Computed values

GW (G₀W₀@HSE06) predicts that Sr2HfS4 (Pbam) has a computed lowest direct bandgap of 2.930 eV.
r²SCAN predicts that Ca3CoO6 (C2/m) has a V/N of 12.1 Å³ per atom.
PBEsol gives monoclinic Zr₂GaS₄ (P2/m) a crystal density of 3.966 g cm⁻³, a mean NN distance of 2.603 Å, an a-axis lattice constant of 6.177 Å, a length of lattice vector b of 3.563 Å, a lattice parameter c of 7.241 Å and an angle β between the conventional lattice vectors a and c of 91.91 degrees.
r2SCAN+rVV10 predicts that trigonal WMo₂Se₂Te₄ (P3m1) (-2% equibiaxial strain in (0001)) (remark: without LO-TO splitting) has an ω_max(Γ) of 301 cm⁻¹.
LDA predicts that hexagonal La₂O₃ (P3̄m1) (under +5.4% shear between [11̄00] and [0001]) has a computed electronic band gap of 3.68 eV. Experimentally, unstrained La2O3 (P-3m1) has a band gap of 6.0 eV.
HSE06 predicts that orthorhombic ReNiB₂ (Amm2) has a lowest ω_opt(Γ) (< 0 if imaginary) of 125.0 cm⁻¹.
r²SCAN gives cubic MgCu₄Zn (F4̄3m) an E_form of -0.06 eV atom⁻¹.
HSE06 predicts that half-Heusler MgPtSb (F-43m) has a lowest ω_opt(Γ) (< 0 if imaginary) of 138.5 cm⁻¹.
LDA predicts that monoclinic RuAsSe (P2₁/c) (remark: doubtful: it includes the strain energy of another functional's geometry) has an E_form of -0.46 eV atom⁻¹.
r2SCAN+D3(BJ)-ATM+SOC predicts that Mo6B3C (Amm2) (-1.5% biaxial strain in the (001) plane, other dimensions held) has a D(E) averaged from about 0.2 eV below to about 0.2 eV above EF of 0.452 states/eV per atom, an E_strain of 12.03 meV per atom and an avg. in-plane stress (+ = tension) of -11.98 GPa.
r²SCAN gives AuSn2Bi3 (Cc) an E_form of 0.11 eV atom⁻¹.
PBEsol gives rhombohedral Sc₂SbSe (R3m) a V/N of 22.4 Å³ per atom.
PET-OMAD-S+D3(BJ) (machine-learned potential) predicts that rhombohedral Rh₄As₄Se₃S (R3) has a transverse elastic wave velocity in the polycrystal of 3.182 km s⁻¹ and a θD from elastic constants of 414.3 K.
CHGNet 0.3.0 (machine-learned potential) gives tetragonal TiTa₂Nb₃ (P4/mmm) (-3% strain applied along the [110] axis) a V/N of 18.2 Å³ per atom.
optB86b-vdW gives orthorhombic TiMnIrNi (Pmmm) (remark: not the ground state) a magnetic moment of 0.89 μB/atom.
LDA gives tetragonal Ag₂AlBSe₄ (I4̄) (remark: doubtful: it includes the strain energy of another functional's geometry) an E_form of -0.30 eV atom⁻¹.
LDA gives C54 TiGe₂ (Fddd) a V/N of 15.1 Å³ per atom. When it is measured, the volume is 15.97 Å³/atom (diffraction).
PBEsol gives TiNb2N (P4/nmm) an E_form of -0.86 eV atom⁻¹.
RPA@r2SCAN predicts that ferroelectric LiNbO₃ (R3c) has a relative energy vs. the P4mm polymorph of -91.64 meV per atom.
AM05 predicts that orthorhombic W₄NbC₅ (Amm2) (remark: doubtful: it includes the strain energy of another functional's geometry) has an E_form of -0.22 eV atom⁻¹.
MACE-MPA-0 (machine-learned potential) gives YRe2Ga2C (P4/mmm) (on the lattice of YMn2Ga2C) a lowest ω_opt(Γ) (< 0 if imaginary) of 64.74 cm⁻¹.
r²SCAN predicts that tetragonal SnSi₅C₆ (P4̄m2) (remark: doubtful: two programs disagree under PBEsol) has an electron effective mass m* of 0.29 mₑ.
r2SCAN+D4 predicts that monoclinic K₃AlGa₂Sb₃H₃ (Cm) (remark: doubtful: it includes the strain energy of another functional's geometry) has a mixing energy relative to KAlSbH and KGaSbH in the R3m structure of 1.733 meV per atom.
PBEsol predicts that Nowotny–Juza LiZnAs (under 1.5 GPa pressure) (remark: doubtful) has a mean high-frequency relative permittivity of 12.19 and a static refractive index n(0) averaged over directions of 3.492.